ZrAgGa2 (P4/mmm) by OFR2 -> mean atomic volume 17.1 Å3/atom
Mg2NiO3 (Immm), -0.5% uniaxial strain along [100] by r2SCAN+rVV10 -> net spin moment 0.00 μ_B/atom
YGa4ScN6 (P3m1) by HSE06 -> effective mass of electrons 0.24 m0
BaNiF6 (R-3m) by r2SCAN0 -> calculated E_gap 4.95 eV
WPd3 (I4/mmm) by r2SCAN+SOC -> mean atomic volume 14.8 Å3/atom
CsMgBeCl5 (P1) by PBEsol -> Hill shear modulus 4.54 GPa, isotropic Young's modulus in the Voigt–Reuss–Hill (VRH) scheme 11.33 GPa, highest Gamma-point phonon wavenumber of the calculated cell 634.2 1/cm, alloy formation enthalpy from the C2 parent compounds CsBe2Cl5 and CsMg2Cl5 -3.440 meV atom⁻¹, Poisson's ratio (Hill) 0.249, aggregate compressional wave velocity VP 2.331 km s⁻¹
Na2AcLuS4 (P2/m) by r2SCAN+SOC -> formation energy -2.08 eV atom⁻¹
TiAg5 (P-62m), lattice parameters set to ScAg5 values by r²SCAN -> out-of-plane (c-axis) ρλ product 11.56 10⁻¹⁶ Ω m²
Na2LiH3I2ClBr3 (P1) by PBEsol -> mean separation ⟨d⟩ between sodium and its 4 closest neighbors 2.885 Å
Hf4N3 (I4/mmm) by PBEsol -> DOS near EF (about ±0.2 eV) 0.436 states/eV per atom
AgBaIrH6 (F-43m), lattice parameters set to NaBaIrH6 values by PBEsol -> min. optical phonon freq. at Γ (imag. as negative) -45.86 1/cm, relative permittivity εr (electronic contribution, averaged over directions) 5.027, long-wavelength refractive index n∞ averaged over polarisation directions 2.242, ne − no 0.000
Ta3TiCN3 (Pm) by PBEsol -> room-temperature resistivity 32.1 μΩ cm
Cd5HgSe4Te2 (P3m1), under uniaxial strain of +3% in the [11-20] direction by r²SCAN (remark: without LO-TO splitting) -> top zone-centre optical mode 190 1/cm
PbMoF6 (R-3) by LDA+SOC -> DOS near EF (about ±0.2 eV) 0.916 states/eV per atom, highest spin magnetic moment among all atomic sites 1.638 Bohr magnetons, largest orbital moment magnitude on any atom 0.320 Bohr magnetons
NaMgP (F-43m), on the lattice of NaMgAs by PBEsol (remark: without LO-TO splitting) -> top zone-centre optical mode 229 1/cm
SiBr4 (I-42m) by PET-OMAD-S+D3(BJ) (machine-learned potential) -> mean atomic volume 30.7 Å3/atom; vs experiment: SiBr4 (P21/c): volume 33.91 Å³/atom (147 K, diffraction)